Simulation summary

Task: estimate the PBEsol+D3 result for half-Heusler LiZnN.
Answer: mean atomic volume 9 Å³ per atom
As measured, it has a volume of 9.67 Å³/atom (diffraction).

Task: estimate the revPBE result for rhombohedral ordered Ge2Sn0.5Si0.5N4 [R3m] (ε_biax = +0.5% in the (0001) plane).
Answer: mean atomic volume 11 Å³ per atom

Q: What does PBE+rVV10L give for tetragonal CoNi2Al3 [P4/mmm]?
A: The mean atomic volume is 12 Å³ per atom.

Q: What does PET-OMat-S (machine-learned potential) give for tetragonal In2NAs [I-42d]?
A: The mean atomic volume is 22 Å³ per atom.

Task: estimate the SevenNet-0 (machine-learned potential) result for MgZnNF [P-6m2] (-2% biaxial strain in the (0001) plane).
Answer: mean atomic volume 12 Å³ per atom

Q: What does PET-OMat-S (machine-learned potential) give for monoclinic ordered Ga1.5In1.5N2As [Cm]?
A: The mean atomic volume is 18 Å³ per atom.

Q: What does SevenNet-l3i5 (machine-learned potential) give for orthorhombic TiTaW [Imma] (-1.2% [001] uniaxial strain)?
A: The mean atomic volume is 17 Å³ per atom.

Task: estimate the LAK result for trigonal CaH12O6Br2 [P321].
Answer: mean atomic volume 11 Å³ per atom
When it is measured, the volume is 11.04 Å³/atom (diffraction).

Q: What does PBE give for hexagonal PdCo3 [P-6m2]?
A: The mean atomic volume is 12 Å³ per atom.

Q: What does MEAM (force field) give for tetragonal MnFeCo6 [P4/mmm] (under an applied pressure of 3 GPa)?
A: The mean atomic volume is 11 Å³ per atom.

Q: What does PBE give for tetragonal LaFe9In2 [P4/mbm]?
A: The mean atomic volume is 15 Å³ per atom.

Task: estimate the PBE result for orthorhombic ZrVSi2 [Pmmm].
Answer: mean atomic volume 16 Å³ per atom